Computed values

potassium chlorite (KClO2) (Cmcm) / AFQMC on the volume (with the RPA's size correction and r2SCAN's curve) / volume by AFQMC: 17.68 Å³ per atom [observed: volume = 18.07 Å³/atom (293 K, diffraction)]
Ca3(PO4)2 (R-3m) / AFQMC on the volume (with the RPA's size correction) / volume by AFQMC: 11.39 Å³ per atom / correction by AFQMC to the volume: 0.0 % / bulk modulus by AFQMC: 114 GPa [observed: volume = 11.42 Å³/atom (diffraction), bulk modulus = 100.2 GPa (powder, 300 K, synchrotron XRD in diamond-anvil cell to 40 GPa)]
GeSi2O6 (C2/c) / AFQMC on the volume (with the RPA's size correction and r2SCAN's curve) / volume by AFQMC: 13.71 Å³ per atom
AgBr2Cl (Cm) / AFQMC on the volume (with the RPA's size correction) / volume by AFQMC: 27.34 Å³ per atom / correction by AFQMC to the volume: -1.7 %
magnesium metaborate (MgB2O4) (I-4) / AFQMC on the volume (with the RPA's size correction) / volume by AFQMC: 8.25 Å³ per atom / correction by AFQMC to the volume: -0.2 % / bulk modulus by AFQMC: 181.8 GPa
Al2MgSiN4 (Pc) / AFQMC on the volume (with the RPA's size correction) / volume by AFQMC: 10.59 Å³ per atom / correction by AFQMC to the volume: 1.0 % / bulk modulus by AFQMC: 197.1 GPa
CuBe2GaSe4 (I-4) / AFQMC on the volume (with the RPA's size correction) / volume by AFQMC: 19.10 Å³ per atom / correction by AFQMC to the volume: -1.1 % / bulk modulus by AFQMC: 80.8 GPa
Al2ScCON (R3m) / AFQMC on the volume (with the RPA's size correction) / volume by AFQMC: 11.21 Å³ per atom / correction by AFQMC to the volume: 0.4 % / bulk modulus by AFQMC: 187.3 GPa
Ba2O(SeO4) (C2/m) / AFQMC on the volume (with the RPA's size correction) / volume by AFQMC: 18.28 Å³ per atom / correction by AFQMC to the volume: -2.2 % / bulk modulus by AFQMC: 35.5 GPa
SnMgP2 (I-42d) / AFQMC on the volume (with the RPA's size correction) / volume by AFQMC: 24.63 Å³ per atom / correction by AFQMC to the volume: -1.6 % / bulk modulus by AFQMC: 65 GPa
In2Si2O7 (C2/m) / AFQMC on the volume (with the RPA's size correction) / volume by AFQMC: 11.94 Å³ per atom / correction by AFQMC to the volume: -0.4 % / bulk modulus by AFQMC: 176 GPa [observed: volume = 11.89 Å³/atom (300 K, diffraction)]
magnesium metastannate (MgSnO3) (R3c) / AFQMC on the volume (with the RPA's size correction) / volume by AFQMC: 11.07 Å³ per atom / correction by AFQMC to the volume: -0.4 % / bulk modulus by AFQMC: 175.7 GPa